Simulation summary

Formula	Space group	Case	experiment	Method	Remark	Result
monoclinic Sn5Ge8Si	Cm	Bi_Sn (site 2 of 5), 1 in 15	-	DFT (r2SCAN)	-	cell parameter a 7.365 Å; lattice parameter b 4.244 Å; length of lattice vector c 24.48 Å; average nearest-neighbor distance at the 4-coordinate dopant site 2.733 Å; relative change in volume per atom 1.110 %
monoclinic SiSe2	P21/c	Sb_Se (site 2 of 4), 1 in 16	-	r2SCAN+D3(BJ)	-	cell parameter a 6.457 Å; lattice parameter b 16.92 Å; length of lattice vector c 6.183 Å; average nearest-neighbor distance at the 2-coordinate dopant site 2.567 Å; relative change in volume per atom 2.032 %
cubic ZrCo4Pd intermetallic	F-43m	Mn_Co, 1 in 16	-	DFT (r2SCAN)	-	cell parameter a 6.824 Å; average nearest-neighbor distance at the 6-coordinate dopant site 2.447 Å; relative change in volume per atom 0.993 %
tetragonal Cs2ThBrI5	I4mm	Ra_Cs, 1 in 8	-	DFT (r2SCAN)	-	cell parameter a 8.641 Å; length of lattice vector c 11.69 Å; average nearest-neighbor distance at the 12-coordinate dopant site 4.128 Å; relative change in volume per atom -0.429 %
Rh2O3(II)-type Al2O3	-	Er_Al, 1 in 16	-	DFT (PBEsol)	-	cell parameter a 7.103 Å; lattice parameter b 4.858 Å; length of lattice vector c 5.017 Å; average nearest-neighbor distance at the 6-coordinate dopant site 2.199 Å; relative change in volume per atom 3.383 %
monoclinic Y6SbTe3S2	C2/m	-	-	DFT (r2SCAN)	-	cell parameter a 7.251 Å; lattice parameter b 12.54 Å; length of lattice vector c 7.436 Å; density 5.728 g/cc; ⟨d_NN⟩ 2.868 Å; interaxial angle β in the conventional cell 109.0 deg
cubic Li3BaNb4O12 (lithium barium niobium oxide)	Im-3	-	-	DFT (r2SCAN)	-	cell parameter a 7.720 Å
WMo4S4Se6	-	Sb_Se (site 1 of 6) in a sheet, 1 in 12	-	DFT (PBEsol)	-	cell parameter a 3.222 Å; lattice parameter b 27.77 Å; z_max − z_min of the atomic positions 3.867 Å; average nearest-neighbor distance at the 3-coordinate dopant site 2.774 Å; change in the in-plane area per atom -0.044 %
monoclinic InVO4	C2/m	Cd_In (site 1 of 2), 1 in 4	-	hybrid DFT (HSE06)	-	cell parameter a 10.01 Å; lattice parameter b 9.797 Å; length of lattice vector c 7.052 Å; average nearest-neighbor distance at the 6-coordinate dopant site 2.304 Å; relative change in volume per atom 1.039 %
trigonal SnSi4C5	P3m1	B_Si (site 1 of 4), 1 in 16	-	DFT (r2SCAN)	-	cell parameter a 3.152 Å; length of lattice vector c 13.05 Å; average nearest-neighbor distance at the 4-coordinate dopant site 1.813 Å; relative change in volume per atom -1.675 %
Au2Cu8Ge	C2/m	-	-	DFT (r2SCAN)	-	cell parameter a 12.95 Å; lattice parameter b 5.244 Å; length of lattice vector c 4.520 Å; density 10.80 g/cc; ⟨d_NN⟩ 2.546 Å; interaxial angle β in the conventional cell 102.3 deg
monoclinic MgPt5Pd2 intermetallic	C2/m	Ni_Pd, 1 in 8	-	DFT (r2SCAN)	-	cell parameter a 5.521 Å; lattice parameter b 5.522 Å; length of lattice vector c 8.333 Å; average nearest-neighbor distance at the 12-coordinate dopant site 2.750 Å; relative change in volume per atom -0.773 %
NaNbO3	R3c	-	a = 5.486, c = 13.73 Å (84 K, diffraction)	DFT (r2SCAN)	-	cell parameter a 5.489 Å; length of lattice vector c 13.76 Å
monoclinic RhGaSe3 (rhodium gallium selenide)	P21/m	-	-	HSE06+D3	-	cell parameter a 6.295 Å; lattice parameter b 3.738 Å; length of lattice vector c 9.852 Å; density 5.928 g/cc; ⟨d_NN⟩ 2.410 Å; interaxial angle β in the conventional cell 98.27 deg
TaMoN	P4/nmm	Cl substituting for N, 1 in 8	-	DFT (r2SCAN)	-	cell parameter a 3.119 Å; length of lattice vector c 7.896 Å; average nearest-neighbor distance at the 6-coordinate dopant site 2.413 Å; relative change in volume per atom 3.803 %
YScInN3	P2/m	O substituting for N (next to 3 In, 1 Sc and 2 Y), 1 in 12	-	DFT (r2SCAN)	-	cell parameter a 5.769 Å; lattice parameter b 3.327 Å; length of lattice vector c 8.057 Å; average nearest-neighbor distance at the 6-coordinate dopant site 2.386 Å; relative change in volume per atom -0.195 %
orthorhombic MgSiN2	Pna21	Ni_Si, 1 in 8	-	DFT (r2SCAN)	-	cell parameter a 5.306 Å; lattice parameter b 6.486 Å; length of lattice vector c 4.988 Å; average nearest-neighbor distance at the 4-coordinate dopant site 1.863 Å; relative change in volume per atom 1.196 %
cubic BaSi2 (barium silicide)	P4332	Be_Si, 12.5% Be	-	DFT (r2SCAN)	-	cell parameter a 6.701 Å; average nearest-neighbor distance at the 3-coordinate dopant site 2.352 Å; relative change in volume per atom -1.721 %
TiAu2Al	P4/mmm	-	-	DFT (r2SCAN)	-	cell parameter a 3.072 Å; length of lattice vector c 6.980 Å; density 11.82 g/cc; ⟨d_NN⟩ 2.750 Å; smallest interatomic separation 2.712 Å
MgTiFe4	F-43m	-	-	DFT (r2SCAN)	doubtful	cell parameter a 6.889 Å
MgHfRhGa	F-43m	-	-	DFT (r2SCAN)	-	cell parameter a 6.442 Å
trigonal Co2Ni3Cu intermetallic	P-3m1	-	-	DFT (r2SCAN)	-	cell parameter a 4.945 Å; length of lattice vector c 6.092 Å
rhombohedral ZnSiN2	R3m	-	-	r2SCAN+D3(BJ)	-	cell parameter a 3.041 Å; length of lattice vector c 15.48 Å
orthorhombic FeCo4Pt5 intermetallic	Pmmm	-	-	DFT (r2SCAN)	-	cell parameter a 2.692 Å; lattice parameter b 3.719 Å; length of lattice vector c 13.46 Å; density 15.61 g/cc; ⟨d_NN⟩ 2.650 Å; smallest interatomic separation 2.629 Å